Calculated properties

tricalcium tungstate (#225) by PET-MAD-S 1.6 (machine-learned potential) → volume 13.6 Å³ per atom [experiment: Ca3WO6 (P21/c): volume = 12.91 Å³/atom (diffraction)]
columbium (#227) by LDA → volume 17.8 Å³ per atom [experiment: Nb (Im-3m): volume = 18.56 Å³/atom (diffraction)]
mercury zinc sulfide HgZnS$_{2}$ (#186) by LDA → volume 21.4 Å³ per atom
intermetallic Co$_{5}$NiCu (#107) by EAM (force field) → volume 11.2 Å³ per atom
O1-NiO2 (P-3m1) by LDA → volume 9.0 Å³ per atom
Pt (Fm-3m), -3.6% uniaxial strain along [001] by EAM (force field) → volume 15.0 Å³ per atom [experiment: unstrained Pt (Fm-3m): volume = 15.08 Å³/atom (diffraction)]
Br1 F3 Pd1 Tl2 (#38) by HSE06 → volume 23.7 Å³ per atom
CaBiF6 (R-3) by GGA-PBEsol → volume 19.2 Å³ per atom
Ca3Zn2Ga (P-3m1) by MACE-MPA-0 (machine-learned potential) → volume 24.9 Å³ per atom
wurtzite cadmium(II) sulfide (#186), +2% (10$\bar{1}$0) biaxial strain by AM05 → volume 25.4 Å³ per atom [experiment: unstrained CdS (P63mc): volume = 25.12 Å³/atom (diffraction)]
KBa2BiO5 (Immm), -1% biaxial strain in the (010) plane by SG4 → volume 18.4 Å³ per atom
intermetallic Ta$_{2}$TiWCo$_{8}$ (#115), P = 8 GPa by GGA-PBEsol → volume 11.6 Å³ per atom
lead cadmium selenide Pb$_{6}$CdSe$_{7}$ (#139) by GFN1-xTB (tight binding) → volume 26.0 Å³ per atom
Ba2 O1 S1 (#51) by WC → volume 25.4 Å³ per atom
zirconium titanium tungsten nitride Zr$_{2}$TiWN$_{4}$ (#12), -0.5% (100) biaxial strain by r²SCAN → volume 10.8 Å³ per atom
Sr2CaRuO6 (I4/m), -0.8% biaxial strain in the (001) plane by GGA-PBEsol → volume 13.2 Å³ per atom
AgBiTe2 (R-3m), started as R-3m by PET-OMAD-S (machine-learned potential) → volume 28.2 Å³ per atom [experiment: AgBiTe2 (P-3m1): volume = 29.89 Å³/atom (diffraction)]
intermetallic Li$_{3}$In$_{2}$ (#166), +1% (0001) biaxial strain by PET-OMat-S (machine-learned potential) → volume 19.4 Å³ per atom [experiment: unstrained Li3In2 (R-3m): volume = 19.18 Å³/atom (diffraction)]
NbMoO5 (P4/nmm) by AM05 → volume 14.0 Å³ per atom
intermetallic Ti$_{6}$Fe$_{5}$Al (#71), P = 4 GPa by r²SCAN → volume 12.9 Å³ per atom
intermetallic Mn$_{5}$Fe$_{2}$Ni$_{7}$ (#123), +3.6% (001) biaxial strain by GGA-PBEsol → volume 12.0 Å³ per atom
Ti4CoNiAl5 (Pm), -3% biaxial strain in the (010) plane by GGA-PBEsol → volume 14.6 Å³ per atom
tantalum tungsten germanide Ta$_{2}$WGe$_{2}$ (#127) by SOGGA → volume 15.8 Å³ per atom
B1 In3 Sb4 (#38) by MACE-MPA-0 (machine-learned potential) → volume 31.2 Å³ per atom
La2Ir5PtCd (Cm), at 20 GPa by r²SCAN → volume 17.6 Å³ per atom
intermetallic Ti$_{5}$Pt (#65), uniaxial [010] strain of +2% by PET-MAD-S 1.6 (machine-learned potential) → volume 16.7 Å³ per atom
Ge1 Sb2 Se2 Te2 (#166), P = 1 GPa by MACE-MPA-0 (machine-learned potential) → volume 26.7 Å³ per atom
Li2Ga2S3Te (C2) by LDA → volume 21.3 Å³ per atom
calcium aluminum copper sulfide CaAlCuS$_{3}$ (#63) by BEEF-vdW → volume 18.3 Å³ per atom
Pb5 S2 Se2 Te1 (#12) by r²SCAN → volume 29.3 Å³ per atom
V4Fe2NiPtSn4 (I-4) by MACE-MPA-0 (machine-learned potential) → volume 17.4 Å³ per atom
lanthanum nickel antimonide La$_{2}$NiSb (#62) by HSE06 → volume 27.7 Å³ per atom